PdNbHf [P4/nmm, no. 129] was studied in r2SCAN, where its volume equals 18.1 Å³/atom.
Within PBEsol, CsAlF4 [P4/mmm] is found to have a volume of 15.0 Å³/atom. Experiment gives CsAlF4 (P-62m) a volume of 16.12 Å³/atom (diffraction).
Within rVV10, InPd2Mn [Fm-3m, no. 225] is found to have a volume of 16.7 Å³/atom.
Mg5Si [P-62m, no. 189] was studied in rev-vdW-DF2, where its volume equals 21.7 Å³/atom.
Within WC, NbAlMg2O6 [Fm-3m, no. 225] is found to have a volume of 10.9 Å³/atom.
Within r2SCAN+D3(BJ), 2H-SnS2 (at a pressure of 1.5 GPa) is found to have a volume of 21.9 Å³/atom.
Within vdW-DF2, Sc4Ga2N [I4/mmm] is found to have a volume of 19.7 Å³/atom.
Within HSEsol, HfCu2 [P6/mmm] (+1.5% biaxial strain in the (0001) plane) is found to have a volume of 14.9 Å³/atom.